Simulation summary

With GW (G0W0 from PBE), we obtain for wurtzite ZnTe (P63mc) (at 6 GPa) a calculated smallest direct gap of 2.561 eV. As measured, ZnTe (P63mc) has a band gap of 2.3 eV (nanostructure, micro-photoluminescence of single nanowires at room temperature).
Calculations on hexagonal RhCo (P-6m2) (+1% (11-20) biaxial strain) with DFT-PBEsol yield a lattice constant a of 2.635 Å, a lattice constant c of 4.182 Å, a density of 10.78 g/cm³, a mean distance to the nearest neighbour of 2.581 Å, a shortest distance from Rh to its first shell of neighbours of 2.581 Å and a longest distance from Rh to its first shell of neighbours of 2.635 Å.
With r²SCAN+D3(BJ)-ATM, we obtain for orthorhombic ordered Ga0.25Al0.75As (Amm2) (uniaxial strain ε = -3% along [100]) a lowest optical phonon at the zone centre (negative if imaginary) of 66.85 cm⁻¹, a mean electronic relative permittivity of 8.851 and a long-wavelength refractive index (mean over directions) of 2.975. Measurements on Ga0.25Al0.75As (alloy, F-43m) find a refractive index of 3.08 (film, at 1310 nm, m-line grating coupling).
Calculations on cubic BaZrO3 (Pm-3m) (-2.4% uniaxial strain along [110]) with DFT-PBEsol (remark: doubtful) yield a static dielectric constant of 58.4. In experiments on unstrained BaZrO3 (Pm-3m), the static permittivity is 40 (ceramic, at 7 GHz).
Calculations on monoclinic VTaNbO6 (C2/m) with SevenNet-0 (machine-learned potential) yield a shear modulus (Hill average) of 58.88 GPa, a Young's modulus (Hill average) of 158.0 GPa, a Poisson's ratio (Hill average) of 0.342, a longitudinal speed of sound in a polycrystal of 6.167 km/s, a transverse speed of sound in a polycrystal of 3.025 km/s and an elastic Debye temperature of 441.0 K.
With DFT (LDA), we obtain for trigonal CoAl (P3m1) a magnetic moment of 0.52 μB/atom.
With GFN1-xTB (tight binding), we obtain for CuAu-ordered GaInP2 (P-4m2) (at 1.5 GPa) a volume of 23.6 Å³/atom.
Calculations on monoclinic AuAg (Pm) with DFT-PBE yield a density of states within about 0.2 eV of the Fermi level of 0.257 states/eV per atom.
With PET-OMAD-S (machine-learned potential), we obtain for orthorhombic ordered Sn0.5Ge0.5 (Pmma) (under +0.75% shear between [100] and [010]) an energy relative to the unstrained cell of 0.095 meV/atom and a shear stress of 0.133 GPa.
Calculations on CdMnSe2 (R-3m) (+2.4% biaxial strain in the (0001) plane) with DFT-PBEsol yield a strain normal to the (0001) plane of -2.348 %.
With PBEsol+D3(BJ), we obtain for trigonal ordered In0.5Ga0.5N (P3m1) a volume of 13.3 Å³/atom.
With DFT-PBE, we obtain for AgAlSeS (I212121) a shear modulus (Hill average) of 18.62 GPa, a Young's modulus (Hill average) of 50.37 GPa, a Poisson's ratio (Hill average) of 0.353, a longitudinal speed of sound in a polycrystal of 4.332 km/s and a transverse speed of sound in a polycrystal of 2.066 km/s.
With DFT-PBE, we obtain for tetragonal W2HfCN2 (I4/mmm) a formation energy of -0.30 eV/atom.
With PET-OMat-S (machine-learned potential), we obtain for cubic MgAuSn (F-43m) (fixed MgCuSn cell) a longitudinal speed of sound in a polycrystal of 3.584 km/s, a transverse speed of sound in a polycrystal of 0.534 km/s and an elastic Debye temperature of 66.84 K.
Calculations on trigonal InScO3 (P3m1) with DFT (LDA) yield an electron effective mass of 0.37 m_e.
With GFN1-xTB (tight binding), we obtain for alpha-Sn (Fd-3m) a Vickers hardness (empirical estimate) of 2.522 GPa, a longitudinal speed of sound in a polycrystal of 3.762 km/s, a transverse speed of sound in a polycrystal of 1.708 km/s and an elastic Debye temperature of 176.2 K. In the lab, Sn (Fd-3m) shows a Debye temperature of 210 K (gray). In the lab, Sn (I41/amd) shows a Vickers hardness of 5 kgf/mm², a longitudinal speed of sound of 3.32 km/s (298 K) and a transverse speed of sound of 1.67 km/s (polycrystal, 295 K).